| Crystal | Symmetry | Case | Method | Remark | Result | observed |
|---|---|---|---|---|---|---|
| Na₂SnBr₄ | Cmmm, #65 | - | DFT-HSE06 | - | theoretical energy gap 3.39 eV | - |
| B2NSb | P3m1 | - | r2SCAN+rVV10 | - | volumetric mass density 4.714 g/cm3; ⟨d_NN⟩ 2.054 angstrom; cell length a 2.734 angstrom; c-axis length 25.69 angstrom; avg. 1NN shell distance (Sb site) 2.583 angstrom | - |
| Cu2AlInO4 | R-3m | on the lattice of Cu2InGaO4 | CAM-B3LYP | - | theoretical E_g^dir 6.230 eV | - |
| MgTaAu₆ | P4/mmm, #123 | under biaxial strain of +2.4% in the (100) plane, other dimensions fixed | PET-MAD-S 1.6 (machine-learned potential) | - | strain energy E_s 14.52 meV atom⁻¹; average in-plane stress (σ_xx + σ_yy)/2 (tensile > 0) 5.216 GPa | - |
| CoNi₃Pd₄ | R3m, #160 | - | MACE-MPA-0 (machine-learned potential) | without LO-TO splitting | highest Γ-point phonon frequency 260 1/cm | - |
| Cu₅HF₄ | R3̄m, #166 | - | vdW-DF | - | DOS within ~0.2 eV of E_F 0.344 states/eV per atom | - |
| Cu₂Ag | C2/m, #12 | - | EAM (force field) | - | VRH shear modulus G 34.85 GPa; Young's modulus E in the Hill approximation 95.92 GPa; energy difference ΔE with respect to the P63/mmc phase -182.8 meV atom⁻¹; VRH Poisson's ratio 0.376; aggregate compressional wave velocity V_P 4.295 km/s; S-wave velocity of the polycrystalline material 1.913 km/s | - |
| Ti₄Mn₃Fe | I4/mmm, #139 | I4/mmm ordering, 50% unlike pairs | DFT-PBEsol | - | atomic volume 12.6 Å3/atom | - |
| KAg₃CdC₆N₆ | P312, #149 | (0001)-plane biaxial strain: +1.5% | MACE-MPA-0 (machine-learned potential) | doubtful: it relaxed to a cell whose proportions differ from the given one's by over 8% | atomic volume 22.0 Å3/atom | - |
| palmierite-type Sr₃V₂O₈ | - | (101̄0)-plane biaxial strain: -1% | DFT (LDA) | - | theoretical E_g^dir 3.854 eV | unstrained Sr3V2O8 (rhombohedral, R-3m): optical gap 3.85 eV (fundamental absorption boundary, optical absorption) |
| NiAuAgIn₂ | P3m1, #156 | - | DFT-r2SCAN | - | E_f -0.08 eV/atom | - |
| C16H6Cl2N4 | P21/c | at 1.5 GPa | r2SCAN+D4 | - | atomic volume 10.3 Å3/atom | C16H6Cl2N4 (P21/c) at ambient pressure: volume 11.69 Å³/atom (296 K, diffraction) |
| Pb4SSeTe2 | I4/mmm | - | DFT-r2SCAN | - | E_f -0.55 eV/atom | - |
| Ga₂Al₅P₄Bi₃ | R3m, #160 | - | PET-OMAD-S (machine-learned potential) | - | E_f -0.16 eV/atom | - |
| C₇H₃ClN₂O₂ | P1̄, #2 | external pressure of 6 GPa | r2SCAN+D3(BJ) | - | largest N–ligand distance in the first coordination shell 1.224 angstrom; dilatation ΔV/V -20.55 % | - |
| Cs₂NaFeBr₆ | Fm3̄m, #225 | - | PET-OMat-S (machine-learned potential) | not the ground state | atomic volume 34.4 Å3/atom | - |
| Ta₄Ti₃W | P4/mmm, #123 | - | DFT-PBEsol | - | DOS within ~0.2 eV of E_F 1.749 states/eV per atom | - |
| Fr4HgP2 | R-3m | - | PET-MAD-S 1.6 (machine-learned potential) | - | compression modulus 17 GPa | - |
| Hf₄TiTa | Amm2, #38 | - | DFT-r2SCAN | - | volumetric mass density 12.57 g/cm3; ⟨d_NN⟩ 2.948 angstrom; cell length a 3.162 angstrom; lattice constant b 5.100 angstrom; c-axis length 15.45 angstrom; average of the 8 shortest interatomic distances from the Ta site 2.953 angstrom | - |
| RbVBr6 | F-43m | on the lattice of CsVBr6 | DFT-HSE06 | - | theoretical energy gap 1.46 eV | - |
| PdNi₅ | C2/m, #12 | - | MACE-MPA-0 (machine-learned potential) | - | E_f 0.03 eV/atom | - |
| PS₂ | C2, #5 | - | vdW-DF3-opt1 | - | theoretical energy gap 1.86 eV | - |
| W₂CoAl₃ | R3̄m, #166 | - | DFT-r2SCAN | - | atomic volume 13.5 Å3/atom | - |
| B1 ScSe | - | (111)-plane biaxial strain: -4.5% | DFT-r2SCAN | - | atomic volume 19.7 Å3/atom | unstrained ScSe (Fm-3m): volume 20.09 Å³/atom (diffraction) |
| ordered Y₃Sc₀.₅Ga₀.₅N₄ | P2/m, #10 | - | DFT-r2SCAN | - | E_f -1.75 eV/atom | - |
| Pb2Sn2HgS5 | Cm | +1.5% biaxial strain in the (001) plane | DFT-PBEsol | doubtful: the gap is so narrow that the bands may be inverted | conduction-band effective mass 0.28 mₑ | - |
| Ga₂NSb | P3m1, #156 | shear strain of +4.5% between the [11̄00] and [0001] directions | DFT-r2SCAN | doubtful: it relaxed to a cell whose proportions differ from the given one's by over 8% | strain energy E_s 2.897 meV atom⁻¹; shear stress σ_s 1.119 GPa | - |
| Ti3VC3N | R3m | - | DFT-PBEsol | without LO-TO splitting | highest Γ-point phonon frequency 731 1/cm | - |
| SrFeBi2O6 | R3 | +2% uniaxial strain along [0001] | B1WC | doubtful: the step to a band edge, which was taken from another method's bands, may not hold here | theoretical energy gap 0.54 eV | - |
| BaSnO₃ | R3̄, #148 | external pressure of 10 GPa | DD-RSH-CAM | - | theoretical E_g^dir 6.544 eV | BaSnO3 (cubic perovskite, Pm-3m) at ambient pressure: smallest direct gap 3.57 eV (single crystal, 300 K, STEM-EELS) |
| MnCo₂In₃ | P4/mmm, #123 | - | DFT-HSE06 | doubtful | atomic volume 18.6 Å3/atom | - |
| Cd₄SnSe₅ | I4/mmm, #139 | - | MACE-MPA-0 (machine-learned potential) | - | VRH shear modulus G 23.72 GPa; Young's modulus E in the Hill approximation 61.96 GPa; stiffness matrix element C11 84.07 GPa; stiffness matrix element C12 41.06 GPa; stiffness matrix element C13 35.32 GPa; stiffness matrix element C33 87.88 GPa | - |